Computed values

With r²SCANh, we obtain for YAB (YAl3(BO3)4) (space group R32) a volume of 8.9 Å³ per atom. In experiments on YAl3(BO3)4 (R32), the volume is 9.03 Å³/atom (diffraction).
Calculations on orthorhombic HgSO4 (space group Pmn21, no. 31) with vdW-DF-cx yield a volume of 12.9 Å³ per atom. Experiment gives it a volume of 12.65 Å³/atom (diffraction).
With AM05, we obtain for α-KYbW2O8 a volume of 13.1 Å³ per atom.
With r²SCANh, we obtain for orthorhombic Cs2CuNbSe4 (space group Fddd, no. 70) a volume of 34.4 Å³ per atom. Measurements on Cs2CuNbSe4 (Fddd) find a volume of 33.39 Å³/atom (293 K, diffraction).
Calculations on orthorhombic Na3VB6O13 (space group P212121, no. 19) with LAK yield a volume of 10.5 Å³ per atom. As measured, it has a volume of 10.77 Å³/atom (273 K, diffraction).
With DFT-r2SCAN, we obtain for magnetite (Fe3O4) (space group Fd-3m) a volume of 10.4 Å³ per atom. In the lab, Fe3O4 (Fd-3m) shows a volume of 10.57 Å³/atom (diffraction).
With BEEF-vdW, we obtain for C49 ZrSi2 a volume of 16.7 Å³ per atom. Measurements on it find a volume of 16.79 Å³/atom (diffraction).
With r²SCAN+D4, we obtain for tetragonal Na5Al3F14 (space group P4/mnc, no. 128) a volume of 11.3 Å³ per atom. In the lab, it shows a volume of 11.63 Å³/atom (diffraction).
With r²SCAN0, we obtain for B33 HfPt a volume of 18.5 Å³ per atom. Experimentally, HfPt (Pm-3m) has a volume of 16.85 Å³/atom (diffraction).
Calculations on Th3N4 (space group R-3m) with revTPSS yield a volume of 16.8 Å³ per atom. In experiments on Th3N4 (R-3m), the volume is 16.94 Å³/atom (diffraction).
With vdW-DF2, we obtain for monoclinic Rb2CO3 (space group P21/c, no. 14) a volume of 18.7 Å³ per atom. Experiment gives it a volume of 17.97 Å³/atom (diffraction).
Calculations on cubic GdN (space group Fm-3m, no. 225) with r²SCAN+D4 yield a volume of 15.2 Å³ per atom. Experiment gives it a volume of 15.62 Å³/atom (diffraction).
Calculations on TiBr2 (space group P-3m1) with PBE0 yield a volume of 31.2 Å³ per atom.
With AM05, we obtain for Ir a volume of 13.9 Å³ per atom. Experiment gives Ir (Fm-3m) a volume of 14.15 Å³/atom (diffraction).
With vdW-DF-cx, we obtain for β-Na2S2 a volume of 22.2 Å³ per atom. When Na2S2 (R-3m) is measured, the volume is 26.23 Å³/atom (diffraction).
Calculations on cubic Ce3Pd3Bi4 (space group I-43d, no. 220) with DFT-PBE yield a volume of 25.5 Å³ per atom.